DFT results

Task: estimate the MACE-MPA-0 (machine-learned potential) result for Pd1 Ti5 in Cmmm.
Answer: volume 16.5 Å³/atom

Task: estimate the rev-vdW-DF2 result for rock-salt lead(II) selenide in Fm-3m (under biaxial strain of -1% in the (110) plane).
Answer: lowest optical phonon at the zone centre (negative if imaginary) 46.16 cm⁻¹

Q: What does hybrid DFT (HSE06) give for Cu1 Ni2 Ru1 in P-6m2 (uniaxial [1-100] strain of -2.25%, laterally clamped)?
A: The density of states within about 0.2 eV of the Fermi level is 0.613 states/eV per atom and the mean Fermi velocity is 5.093 10⁵ m/s.

Q: What does DFT (LDA) give for Hf1 S6 Ti1 Zr1 in P312 (lattice parameters set to HfZrTiSe6 values)?
A: The calculated smallest direct gap is 0.968 eV.

Q: What does DFT (LDA) give for Pd1 Pt1 Ti1 in P63/mmc?
A: The density of states within about 0.2 eV of the Fermi level is 0.742 states/eV per atom.

Task: estimate the r2SCAN+SOC result for Hf1 Pt3 Sc2 in Immm.
Answer: volume 18.6 Å³/atom

Task: estimate the DFT (r2SCAN) result for Ir7 Ni1 Ta4 in C2/m.
Answer: density of states within about 0.4 eV of the Fermi level 0.538 states/eV per atom, highest zone-centre vibration of the computed cell 208.2 cm⁻¹ and energy of mixing from TaIr2 and TaNi2 in the Cmmm structure -12.07 meV/atom

Q: What does hybrid DFT (HSE06) give for antiperovskite Y3AlC (remark: doubtful: differences from other cells or methods may come from unequal k-meshes, smearings or other settings)?
A: The lowest optical phonon at the zone centre (negative if imaginary) is 113.9 cm⁻¹.

In the lab, unstrained Mg2SiO4 (forsterite, olivine, Pnma) shows a band gap of 8.8 eV (approximate).
Task: estimate the DFT (LDA) result for Mg2SiO4 (magnesium orthosilicate) in P-3m1 (uniaxial strain ε = -1.2% along [1-100]).
Answer: calculated band gap 4.77 eV

Task: estimate the SCAN+rVV10 result for Ba1 Cd2 Sb1 in P4mm.
Answer: volume 32.0 Å³/atom

Task: estimate the DFT (r2SCAN) result for AuBiO2 in P21/m.
Answer: formation energy -0.82 eV/atom

Q: What does DFT (PBEsol) give for Cu1 Hg5 in P4/mmm (remark: without LO-TO splitting)?
A: The highest zone-center phonon is 138 cm-1.

Task: estimate the DFT (PBEsol) result for Ca1 Ge1 O5 Zr1 in C2/c (under biaxial strain of +1.6% in the (001) plane).
Answer: volume 13.6 Å³/atom

Q: What does DFT (r2SCAN) give for Al1 Cu1 Pd1 Zr1 in F-43m?
A: The density of states within about 0.2 eV of the Fermi level is 0.385 states/eV per atom, the mean Fermi velocity is 4.654 10⁵ m/s, the Drude plasma energy (mean over directions) is 3.823 eV and the resistivity times mean free path, ρλ (mean over directions) is 17.36 10⁻¹⁶ Ω m².

Q: What does DFT (PBEsol) give for KNa2As in R3m?
A: The elastic constant C13 is 2.46 GPa, the elastic constant C33 is 18.74 GPa, the elastic constant C44 is 4.65 GPa, the Poisson's ratio (Hill average) is 0.240, the longitudinal speed of sound in a polycrystal is 3.504 km/s and the transverse speed of sound in a polycrystal is 2.049 km/s.

In the lab, unstrained Sr2TiO4 (I4/mmm) shows a volume of 13.58 Å³/atom (diffraction).
Q: What does DFT (PBEsol) give for K2NiF4-type strontium orthotitanate (under biaxial strain of +1.5% in the (110) plane)?
A: The volume is 13.7 Å³/atom.

Task: estimate the TASK result for Ba1 Ni1 O2 in Cmcm (+2.4% shear, axes [001] and [010]).
Answer: calculated band gap 0.94 eV

Q: What does B1WC give for ordered Ga0.625Al0.375Sb0.5As0.5 in Amm2 (uniaxial strain ε = +3% along [100])?
A: The calculated smallest direct gap is 0.782 eV.

Q: What does r2SCAN+rVV10 give for Se6 Ta1 Ti1 Zr1 in P3m1?
A: The lattice constant a is 3.609 Å, the lattice constant c is 18.48 Å, the density is 6.321 g/cm³, the mean distance to the nearest neighbour is 2.612 Å, the shortest distance from Se to its first shell of neighbours is 2.562 Å and the longest distance from Se to its first shell of neighbours is 2.660 Å.

Q: What does DFT (PBEsol) give for NaInTiF6 in P312?
A: The hole mass (harmonic mean over directions) is 1.425 m_e, the shear modulus (Hill average) is 7.69 GPa, the Young's modulus (Hill average) is 20.77 GPa, the elastic constant C11 is 42.80 GPa and the elastic constant C12 is 28.05 GPa.

Task: estimate the PET-OMAD-S (machine-learned potential) result for Al3P2Sb in Imm2 (remark: without LO-TO splitting).
Answer: highest zone-center phonon 427 cm-1

Task: estimate the DFT (PBEsol) result for Mo1 Ta2 W2 in I4mm (uniaxial strain ε = +3% along [100]) (remark: without LO-TO splitting).
Answer: highest zone-center phonon 244 cm-1

Q: What does PET-OMat-S (machine-learned potential) give for ZrTi2Ni3Si3 in P3m1?
A: The formation energy is -0.76 eV/atom.

Task: estimate the DFT (PBEsol) result for As2 Ga2 In1 P1 in Cm.
Answer: lowest optical phonon at the zone centre (negative if imaginary) 60.23 cm⁻¹, mean lattice thermal conductivity at 300 K 18.58 W/(m K) and mean lattice thermal conductivity at 300 K with a single isotope of each element 18.72 W/(m K)

Q: What does r2SCAN+SOC give for Au3 Hf1 in I4/mmm?
A: The density of states within about 0.2 eV of the Fermi level is 0.451 states/eV per atom and the mean Fermi velocity is 6.315 10⁵ m/s.

Q: What does HISS+SOC give for Cl6 Cs2 Rb1 Rh1 in Fm-3m?
A: The calculated band gap is 4.36 eV.

Q: What does DFT (r2SCAN) give for Mo4 W5 in I4/mmm (5 GPa)?
A: The lattice constant a is 9.430 Å, the lattice constant c is 3.144 Å, the density is 15.48 g/cm³, the mean distance to the nearest neighbour is 2.721 Å, the shortest distance from Mo to its first shell of neighbours is 2.720 Å and the longest distance from Mo to its first shell of neighbours is 2.724 Å.

Q: What does DFT (PBEsol) give for KYSSe in R3m?
A: The volume is 26.4 Å³/atom.

Task: estimate the DFT (PBEsol) result for Bi1 Mg1 O3 in R-3 (under biaxial strain of -2% in the (10-10) plane).
Answer: lowest optical phonon at the zone centre (negative if imaginary) 96.50 cm⁻¹

Task: estimate the DFT (LDA) result for ordered Hf0.5Ti0.5GeO4 in Cmm2 (lattice parameters set to HfSnGe2O8 values).
Answer: calculated smallest direct gap 1.563 eV

Q: What does DD-RSH-CAM give for ordered GeS0.5Te0.5Se in Cm?
A: The calculated band gap is 2.06 eV.

Q: What does TASK give for S2 Se1 Y2 in Immm?
A: The hole mass (harmonic mean over directions) is 0.785 m_e.